First-principles data

formula	space group	case	experiment	functional	remark	result
trigonal In₄NAs₃	P3m1	-	-	DFT-PBEsol	-	near-Fermi-level density of states (DOS, window half-width ≈ 0.2 eV) 0.100 states/eV per atom
orthorhombic ScAlGe	Cmcm	-	-	RPA@r2SCAN	-	ΔHf -0.61 eV per atom
CsCl-type PdIn	-	+3.6% biaxial strain in the (110) plane	-	optB86b-vdW	-	near-Fermi-level density of states (DOS, window half-width ≈ 0.2 eV) 0.373 states/eV per atom; strain energy 18.34 meV/atom; mean in-plane stress σ∥ (positive = tensile) 4.274 GPa
hexagonal Zr₆CrAs₂	P6̄2m	at 20 GPa	-	SevenNet-0 (machine-learned potential)	-	average volume per atom 17.6 A^3/atom
rhombohedral Ni₂Fe₂Co₃	R3m	-	-	MEAM (force field)	-	bulk modulus K 204 GPa
C10H10Au2Cl2N2S2	P-1	-	-	r2SCAN+D3(BJ)	-	average volume per atom 13.2 A^3/atom
L12 FePd₃	-	-2.4% uniaxial strain along [110], other dimensions held	unstrained FePd3 (Cu3Au type, Pm-3m): saturation moment per atom = 1.09 μB (0 K, ordered state)	DFT-HSE06	-	magnetization M 1.14 Bohr magnetons per atom
tetragonal Ni₂W₂Si₃Ge	P4mm	-	-	RPA@r2SCAN	-	ΔHf 0.08 eV per atom
monoclinic Al₃GaSe₆	Cm	-	-	DFT (LDA)	-	computed E_gap 1.83 eV
Y2Se3	P-3m1	+2.25% shear strain between [1-100] and [0001]	-	DFT-PBEsol	-	strong optical absorption onset E_onset at 10 μm⁻¹ 2.139 eV; reflectivity at 589 nm 33.89 %; index of refraction at 589 nm 3.730; absorption index k at 589 nm 0.440; index of refraction at 193 nm 1.595; absorption index k at 193 nm 2.207
RuNiGe2Si2	R-3m	-	-	SevenNet-l3i5 (machine-learned potential)	-	bulk modulus K 146 GPa
AgIn8Bi2	C2/m	-3.6% biaxial strain in the (100) plane	-	EV93	-	computed E_gap 0.00 eV
tetragonal SrAg₆As₂	P4/mmm	at 3 GPa	-	DFT-r2SCAN	-	average volume per atom 19.4 A^3/atom
tetragonal Ta₄FeP	P4/mcc	+2.4% biaxial strain in the (001) plane	-	DFT (LDA)	-	reflectivity at 589 nm 53.99 %; index of refraction at 589 nm 4.199; index of refraction at 193 nm 1.927; absorption index k at 193 nm 2.333
monoclinic Ba₃Sr₂ZnO₆	C2	-	-	DFT-HSE06	-	mean distance between the zinc site and the 6 closest atoms 2.533 angstrom
CuInSnTeSe3	P1	+2.4% uniaxial strain along [010]	-	DFT-HSE06	-	largest Cu–ligand distance in the first coordination shell 2.624 angstrom; strain averaged over the two transverse directions -0.745 %
Mo2VReTe8	Imm2	-1% biaxial strain in the (010) plane	-	r2SCAN+rVV10	-	length of lattice vector a 3.499 angstrom; unit-cell parameter b 28.44 angstrom; c-axis lattice parameter 6.074 angstrom; ρ 7.968 g/cm^3; nearest-neighbor distance averaged over all atoms 2.694 angstrom; shortest Re–neighbor distance in the first coordination shell 2.679 angstrom
WC	P4/nmm	-	WC (P-6m2): volume = 10.38 Å³/atom (diffraction)	PET-OMAD-S (machine-learned potential)	-	average volume per atom 10.3 A^3/atom
Ni2AuAl	F-43m	-	-	MACE-MPA-0 (machine-learned potential)	-	elastic stiffness c11 149.7 GPa; elastic stiffness c12 171.4 GPa; elastic stiffness c44 76.69 GPa
tetragonal Y₄AlP₅	I4/m	-	-	PET-OMAD-S (machine-learned potential)	-	ΔHf -1.33 eV per atom
orthorhombic TiCuGa₂	Cmcm	-	-	BEEF-vdW	-	computed E_gap 0.00 eV
trigonal AsS₂	P3̄m1	-	-	PET-OMAD-S (machine-learned potential)	doubtful: it includes the strain energy of another functional's geometry	ΔHf -0.02 eV per atom
Mg2PbSnS4	P2/m	-	-	PET-OMat-S (machine-learned potential)	-	lowest optical-branch frequency at the BZ center (negative for an imaginary mode) 41.96 cm-1
C4H10Cl2N6O4Zn	P21/c	at 2 GPa	-	DFT-HSE06	-	computed E_gap 6.10 eV
tetragonal CrRhPtPd	P4mm	-1.5% biaxial strain in the (100) plane	-	MACE-MPA-0 (machine-learned potential)	-	average volume per atom 14.1 A^3/atom
MgPb3S4	R-3m	-	-	r2SCANh	-	computed lowest direct band-gap energy E_dir 1.404 eV
rhombohedral ZnGaAsS	R3m	-1.6% biaxial strain in the (0001) plane	-	DFT-r2SCAN	-	strain energy 5.866 meV/atom; mean in-plane stress σ∥ (positive = tensile) -2.831 GPa
hexagonal MoTaS₂Se₂	P6̄m2	-0.8% biaxial strain in the (0001) plane	-	r2SCAN+D3(BJ)	-	average volume per atom 19.7 A^3/atom
orthorhombic Cu₂CdSiTe₄	Aem2	-	-	PET-OMat-S+D3(BJ) (machine-learned potential)	-	bulk modulus K 54 GPa
trigonal InAl₂	P3̄m1	-2% biaxial strain in the (0001) plane	-	vdW-DF-cx	-	near-Fermi-level density of states (DOS, window half-width ≈ 0.2 eV) 0.411 states/eV per atom; average Fermi velocity 12.82 10⁵ m/s
ThFe2Si2	I4/mmm	-3.6% uniaxial strain along [100], other dimensions held	-	optB86b-vdW	-	near-Fermi-level density of states (DOS, window half-width ≈ 0.2 eV) 0.622 states/eV per atom
monoclinic InMnI₃	C2/m	-	-	DFT-HSE06	-	maximum local spin moment 4.505 μB